## HfWO4 [C2/m]
DFT (r2SCAN) results
shear modulus: 94 GPa
Young's modulus: 238 GPa

## AgPt₂Se₃ [P-3m1, trigonal]
hybrid DFT (HSE06) results
computed least direct gap: 0.88 eV
density: 9.64 g/cm³
energy above competing phases: -11 meV/atom

## La₈Ge₅Te [I-4, tetragonal]
DFT (r2SCAN) results
volume: 29.9 Å³ per atom

## YPt₂B [P6₂22, hexagonal], temperature: 1600
PET-MAD results
difference between the largest and the smallest expansion along the cell's axes, from 300 K to 1600 K, in dynamics under a universal potential: 13.1 10⁻⁶/K

## L21 Co₂VGa
DFT (r2SCAN) results
net magnetic moment: 0.50 μB per atom
experimental value: saturation moment per atom 0.487 μB (L2_1)

## La₄Ti₃O₁₂ [R-3, rhombohedral]
hybrid DFT (HSE06) results
computed least direct gap: 4.65 eV
density: 6.37 g/cm³
energy above competing phases: 28 meV/atom
experimental value: band gap 3.95 eV (powder, diffuse reflectance onset)

## Mn2Fe [I4/mmm]
PBEsol+DMFT at 600 K with a fixed double counting, paramagnetic results
paramagnet's gap by DMFT: 0.0 eV
largest instantaneous local moment along one axis by DMFT: 3.32 μB
paramagnet's largest lasting local moment along one axis by DMFT: 2.99 μB

## Ba₂NiUO₆(111) [Fm-3m, cubic]
r2SCAN+U results
surface energy: 0.98 J/m²